According to GFN1-xTB (tight binding), AlGa₂P₃ (P3m1, No. 156) ((0001) in-plane biaxial strain of -1.2%) (remark: without LO-TO splitting) has an ω_max(Γ) of 401 cm-1.
At the PET-MAD-S 1.6 (machine-learned potential) level, ordered Sc₀.₅Ga₀.₅N (P-4m2, No. 115) shows an E_f of -1.2 eV/atom.
At the revTPSS level, a 2D slab of PtSSe (remark: doubtful) shows a conduction band minimum below the vacuum level of 4.1 eV.
According to GGA-PBE, GeHf₅N₈ (I-4, No. 82) ((001) in-plane biaxial strain of -1%) has an out-of-plane strain normal to (001) of 0.417 %.
At the GGA-PBEsol level, zirconium nickel tin half-Heusler ((001) in-plane biaxial strain of -2%) shows a D_calc of 8.207 g cm⁻³, an average nearest-neighbour interatomic distance of 2.604 Å, a minimum first-shell coordination distance d_min of Sn of 2.604 Å, a longest Sn–X distance (X = first-shell neighbor) of 2.604 Å and an out-of-plane strain normal to (001) of 1.212 %. In experiments on unstrained ZrNiSn (MgAgAs type, F-43m), the density is 7.81 g/cm³ (X-ray density, X-ray powder diffraction).
According to PBE+D3(BJ), rock-salt MgS (Fm-3m) (+2.25% biaxial strain in the (111) plane) has a cell volume per atom of 18 Å3/atom. In the lab, unstrained MgS (Fm-3m) shows a volume of 17.61 Å³/atom (diffraction).
At the rev-vdW-DF2 level, trigonal Te (P3221) (+1.6% biaxial strain in the (0001) plane) (remark: doubtful: the gap is so narrow that the bands may be crossed or inverted) shows a theoretical bandgap of 0.1 eV. Experimentally, unstrained Te (P3121) has a band gap of 0.33 eV (298 K).
At the GLLB-SC level, ScGeBi3S7 (P3m1) shows an electron effective mass of 0.28 m₀.
According to SevenNet-l3i5 (machine-learned potential), CoPtSi₄ (R-3m, No. 166) has an elastic constant C44 of 28.67 GPa.
According to GGA-PBEsol, ZnSn₃O₄ (Cm, No. 8) (remark: doubtful: it includes the strain energy of another functional's geometry) has an E_f of -1.2 eV/atom.
At the rSCAN level, Bi₂MgO₅ (Cmcm, No. 63) (under 6 GPa) shows a density of states within about 0.4 eV of the Fermi energy of 0.266 states/eV per atom.
According to PET-OMat-S (machine-learned potential), MoLa₂SbSe₂ (P-4m2, No. 115) has a cell volume per atom of 27 Å3/atom.
At the GFN1-xTB (tight binding) level, PbSi₅N₈ (F-43m, No. 216) shows an electron effective mass of 0.37 m₀.
At the PBE+D3(BJ) level, GaNbTe4 (P2/m) shows a density of states within about 0.4 eV of the Fermi energy of 0.518 states/eV per atom.
According to SevenNet-l3i5 (machine-learned potential), AlInO₃ (Pm-3m, No. 221) (with the lattice vectors of YAlO₃) has a G_VRH of 85.34 GPa, an isotropic Young's modulus in the Voigt–Reuss–Hill (VRH) scheme of 222.8 GPa, an elastic constant C11 of 292.4 GPa, an elastic constant C12 of 139.9 GPa, an elastic constant C44 of 91.99 GPa and an isotropic Poisson ratio (VRH) of 0.305.
According to PET-OMat-S+D3(BJ) (machine-learned potential), a 2D slab of WS₂ (tungsten disulphide) (biaxially strained in plane by +3%) has a lowest zone-centre optic mode frequency (negative when imaginary) of 282.5 cm-1.
According to SevenNet-l3i5 (machine-learned potential), PtNbS₄ (P2/m, No. 10) (remark: doubtful: it includes the strain energy of another functional's geometry) has an E_f of -0.6 eV/atom.
According to GGA-PBE, orthorhombic cadmium orthostannate has a cell volume per atom of 13 Å3/atom. Experiment gives it a volume of 12.51 Å³/atom (diffraction).
According to MACE-MPA-0+D3(BJ) (machine-learned potential), 2H-aluminium phosphide has a cell volume per atom of 20 Å3/atom.
At the LDA level, LaTaO4 (Cmc21) shows a theoretical smallest direct gap of 3.501 eV.
At the HSE06@PBE level, ordered MoSe₀.₂₅Te₁.₇₅ (P3m1, No. 156) (under uniaxial strain of +0.5% in the [1-100] direction) shows a theoretical smallest direct gap of 1.092 eV.
At the SevenNet-0 (machine-learned potential) level, paraelectric LN shows a cell volume per atom of 11 Å3/atom. Measurements on LiNbO3 (R-3c) find a volume of 10.29 Å³/atom (diffraction).
At the GGA-PBEsol level, SrBaNI (R3m, No. 160) shows a cell volume per atom of 29 Å3/atom.
At the r²SCAN level, CsN₃ (cesium azide) (P4/mmm, No. 123) shows an electron effective mass of 0.69 m₀.